DFT results

crystal & symmetry & case & functional & remark & result & experiment \\
\hline
La$_{3}$BiS$_{2}$ (11-20) & P-3m1 & 4.3 Å thick layer & hybrid DFT (HSE06) & - & calculated electronic band gap 0.0 eV & - \\
Ti$_{4}$N & Cmmm & - & LDA (VWN) & - & calculated electronic band gap 0.0 eV & - \\
InGa3Al4As8 & Pm & neutral As-on-Ga antisite (site 2 of 3), 32-atom cell, from the pure elements & r²SCAN+SOC & doubtful: it includes the strain energy of another functional's geometry & E$_{form}$ 2.2 eV & - \\
YRh$_{2}$As$_{2}$ (100) & P4/nmm & 8.3 Å thick layer & r²SCAN+SOC & doubtful: it includes the strain energy of another functional's geometry & specific surface energy 1.0 J/m^2 & - \\
MgZrRhIn & F-43m & Sc$_\text{Zr}$, 1-in-16 replacement & DFT (r2SCAN) & - & length of lattice vector a 6.601 Å; mean dopant–neighbour distance over the 8 closest atoms 2.872 Å; change in average atomic volume 0.066 % & - \\
Mg8SiGe3 & Pm-3m & - & DFT (r2SCAN) & - & polycrystalline shear wave velocity 4.204 km/s; Debye temperature from elastic constants 496.2 K & - \\
WPd$_{12}$In$_{3}$ & P4/mmm & V$_\text{Pd}^{0}$ (site 5 of 5), 32-atom simulation cell, with respect to the elemental phases & r²SCAN+rVV10 & - & E$_{form}$ 1.3 eV & - \\
Ti$_{3}$Cu$_{2}$O (001) & P4$_{1}$32 & 6.6 Å thick layer & vdW-DF-cx & - & calculated electronic band gap 0.0 eV & - \\
Sc$_{4}$InC$_{2}$S & P-6m2 & Zn$_\text{In}$, 1-in-4 replacement & MACE-MPA-0 (machine-learned potential) & - & substitutional energy 0.7 eV & - \\
1T-platinum disulfide & P-3m1 & - & N12-SX & - & calculated electronic band gap 1.5 eV & band gap 0.7 eV (powder, quoted from Hulliger) \\
Ta$_{3}$Mo$_{5}$ & Im-3m & - & PET-OMat-S (machine-learned potential) & - & bulk modulus B 230 GPa & - \\
BaGdO$_{3}$ & R-3c & - & DFT-PBEsol & - & net magnetic moment μ 1.2 μB/atom & - \\
SrZn (001) & Pnma & 12.4 Å thick layer & optB88-vdW & doubtful & electronic DOS in a window of about ±0.2 eV centered on the Fermi energy 0.923 states/eV per atom & - \\
Ti6Ru5Ir & Immm & (001) surface, 6.5 Å film & hybrid DFT (HSE06) & doubtful: it includes the strain energy of another functional's geometry & specific surface energy 3.0 J/m^2 & - \\
Ag$_{5}$Al & Cmmm & V$_\text{Ag}^{0}$ (site 3 of 3), 36-atom supercell, Ag-rich conditions & MACE-MPA-0 (machine-learned potential) & - & E$_{form}$ 0.8 eV & - \\
Ga$_{2}$AsSb & Cm & Zn$_\text{Ga}$ (site 4 of 8), 1-in-24 replacement & DFT (r2SCAN) & - & length of lattice vector a 7.203 Å; lattice parameter b 4.164 Å; c-axis lattice parameter 27.51 Å; mean dopant–neighbour distance over the 4 closest atoms 2.529 Å; change in average atomic volume -0.479 % & - \\
Sc2Sb2SeS5 & Pm & - & r²SCAN+rVV10 & - & formation enthalpy -1.3 eV/atom & - \\
MoPtNi$_{2}$ & I4/mmm & - & DFT (r2SCAN) & - & volume 13 A^3/atom & - \\
Ga$_{3}$B$_{2}$P$_{5}$ & R3m & - & DFT (r2SCAN) & - & length of lattice vector a 3.602 Å; c-axis lattice parameter 44.67 Å & - \\
GaBiO$_{4}$ & Cmmm & - & DFT (r2SCAN) & - & calculated largest E$_{g}$ near the Fermi energy 1.859 eV & - \\
LaScNi$_{2}$Si$_{2}$ & - & (11-20) slab, thickness ≈ 8 Å, indices referred to the ordered cell & mBEEF & - & calculated electronic band gap 0.0 eV & - \\
ScAg$_{8}$ (100) & I4/mmm & 8.6 Å thick layer & r²SCAN+SOC & doubtful & electronic DOS in a window of about ±0.2 eV centered on the Fermi energy 0.503 states/eV per atom & - \\
CrMnSb$_{2}$O$_{8}$ (100) & Cmmm & 9.6 Å thick layer & HSE12s & not the ground state & net magnetic moment μ 0.5 μB/atom & - \\
HgZn$_{3}$S$_{2}$Se$_{2}$ & Pmm2 & - & hybrid DFT (HSE06) & - & average electron effective mass 0.14 m_0 & - \\
Cu2SnBr6 & R-3 & sheet, 4 layers & TM & - & E$_{vac}$ − E$_{VBM}$ 5.8 eV & - \\
MgB & R-3m & (11-20) surface, 7.8 Å film & DFT-PBEsol & - & electronic DOS in a window of about ±0.2 eV centered on the Fermi energy 0.295 states/eV per atom & - \\
Lu$_{2}$ZrO$_{5}$ & - & (001) slab, thickness: approx. 11 Å, indexing: ordered cell, substitution: Y for outermost Lu & MS1 & - & conduction band minimum below the vacuum level 1.0 eV & - \\
Co$_{4}$Ni$_{6}$CuRu & I4/mmm & - & DFT-PBEsol & - & volume 11 A^3/atom & - \\
CsKSnF$_{6}$ & C2 & - & SevenNet-l3i5 (machine-learned potential) & - & volume 24 A^3/atom & - \\
Zr6FeBi2 & P31m & Sn substituting for Bi, 1 in 6 & DFT (LDA) & doubtful: it includes the strain energy of another functional's geometry & substitutional energy -0.2 eV & - \\
MgCd$_{3}$S$_{3}$Se (010) & Cm & 8.3 Å thick layer & DFT (r2SCAN) & - & conduction band minimum below the vacuum level 3.9 eV & - \\
CaMg$_{5}$Ag$_{2}$ & Immm & - & DFT-PBEsol & - & volume 23 A^3/atom & - \\